crystal	space group	method	average volume per atom [Å3/atom]	observed
CoPdGe2	Pmc2_1	r2SCAN	14.5	-
K2HgSnSe4	I-42m	PBE	30.4	volume = 28.27 Å³/atom (diffraction)
Hg3Au2S4	I222	r2SCAN	25.5	-
RbLi2AsS4	I-42m	r2SCAN	23.6	-
Mn2FeCl6	P42/mnm	r²SCAN+U	22.5	-
CdP4	P2_1/c	r²SCAN+rVV10	20.4	volume = 20.67 Å³/atom (diffraction)
VRu2Ir5	Cmmm	PBE	14.1	-
K4V2O7	C2/m	r²SCAN+U	17.4	-
Rb2InGaH4	Pmma	r2SCAN	21.9	-
BF3	Cmcm	optB86b-vdW	13.7	BF3 (P-1): volume = 14.54 Å³/atom (diffraction)
ReIrGa6	Pmn2_1	r2SCAN	18.1	-
Ba2Ag2BiSb	P-6m2	HSE06	32.7	-